Computed values

With PBEsol, we obtain for Co₃Ti₂Y (space group #123) a volume of 14 Å³ per atom. With HSE06, we obtain for AgInS₂ (silver indium disulfide) (space group #12) a volume of 24 Å³ per atom. Experiment gives AgInS2 (R-3m) a volume of 19.76 Å³/atom (diffraction). Calculations on SrZn2In (space group R3m) with PET-OMat-S (machine-learned potential) yield a volume of 26 Å³ per atom. With r2SCAN+rVV10, we obtain for IrNiSe₄ (space group #12) a volume of 19 Å³ per atom. With MACE-MPA-0 (machine-learned potential), we obtain for Sb₂Ti₈Zn (space group #12) a volume of 18 Å³ per atom. With r2SCAN, we obtain for CuGe₂Mn₅ (space group #38) a volume of 13 Å³ per atom. Calculations on Si₆TaTi₂ (space group #21) with PBEsol yield a volume of 14 Å³ per atom. With PET-OMat-S (machine-learned potential), we obtain for FeHf₃Sn₂Zr₃ (space group #189) a volume of 21 Å³ per atom. With PBEsol, we obtain for chalcopyrite lithium aluminum ditelluride a volume of 29 Å³ per atom. With r2SCAN+D3(BJ)-ATM, we obtain for AsNZr₂ (space group #123) a volume of 16 Å³ per atom. With PBEsol, we obtain for PtPd2Ge4 (space group P-1) a volume of 17 Å³ per atom. Calculations on GaMnRh₂ (space group #225) with r2SCAN+rVV10 yield a volume of 13 Å³ per atom.